## Hf3Ti3C4 [P3m1, No. 156]
LDA results
remark: doubtful: it includes the strain energy of another functional's geometry
ΔHf: -0.74 eV/atom

## SnPbSSe [Pmc21, No. 26]
MACE-MPA-0 (machine-learned potential) results
remark: doubtful: it includes the strain energy of another functional's geometry
ΔHf: -0.49 eV/atom

## wurtzite boron nitride
LDA results
ΔHf: -1.59 eV/atom
experiment: formation enthalpy = -263.2 kJ/mol, or -1.364 eV/atom (powder, 298.15 K, fluorine bomb calorimetry)

## HoCo9In2 [P4/mbm, No. 127]
PBE results
ΔHf: -0.06 eV/atom

## Si3As4 [P31c, No. 159]
PBEsol results
ΔHf: 0.11 eV/atom

## In3Al2P5 [R3m, No. 160]
PET-MAD-S 1.6 (machine-learned potential) results
ΔHf: -0.49 eV/atom

## In2Ga2P3Sb [Amm2, No. 38]
PET-OMat-S (machine-learned potential) results
ΔHf: -0.21 eV/atom

## CuAsF4 [Cmmm, No. 65]
PBE results
remark: doubtful: it includes the strain energy of another functional's geometry
ΔHf: -1.54 eV/atom

## NbZrTi2Si4 [Pm, No. 6]
PBEsol results
ΔHf: -0.83 eV/atom

## HfMoO5 [Pm, No. 6]
r2SCAN results
remark: doubtful: it includes the strain energy of another functional's geometry
ΔHf: -2.74 eV/atom

## TaVCSi [R3m, No. 160]
PBEsol results
remark: doubtful: it includes the strain energy of another functional's geometry
ΔHf: -0.45 eV/atom

## niobium(III) nitride [P63mc, No. 186]
PBEsol results
ΔHf: -0.92 eV/atom
experiment: NbN (phase not stated): formation enthalpy = -59 kcal/mol (298 K)

## Pd4SiGe3 [R3, No. 146]
PBE results
ΔHf: -0.35 eV/atom

## Pb2ZrTiO6 [P4/mmm], started as Cmmm
r2SCAN results
ΔHf: -2.63 eV/atom

## SrAl2HfO6 [R32, No. 155]
LDA results
remark: doubtful: it includes the strain energy of another functional's geometry
ΔHf: -3.54 eV/atom

## CdTl2SnSb4 [Cm, No. 8]
PET-OMAD-S (machine-learned potential) results
ΔHf: 0.10 eV/atom

## ScInO3 [R32, No. 155]
MACE-MPA-0 (machine-learned potential) results
ΔHf: -2.68 eV/atom

## LiGaTi2O6 [P4/mmm, No. 123]
PBE results
ΔHf: -2.08 eV/atom

## HfSnO4 [R-3m, No. 166]
PBE results
remark: doubtful: it includes the strain energy of another functional's geometry
ΔHf: -2.36 eV/atom

## Fe2CoPt [R3m, No. 160]
r2SCAN results
remark: doubtful: it includes the strain energy of another functional's geometry
ΔHf: -0.06 eV/atom

## ZnSiSe3 [Cm]
LDA results
remark: doubtful: it includes the strain energy of another functional's geometry
ΔHf: -0.33 eV/atom

## SiPdGe [P31m, No. 157]
PET-OMAD-S (machine-learned potential) results
ΔHf: -0.20 eV/atom

## Heusler FeCo2Ge [Fm-3m, No. 225]
PBEsol results
ΔHf: -0.19 eV/atom
experiment: formation enthalpy = -46 kJ/mol (give or take 0.022, at 298 K, by direct synthesis calorimetry)

## Nb3Co4B7 [Cmcm, No. 63]
PBE results
ΔHf: -0.59 eV/atom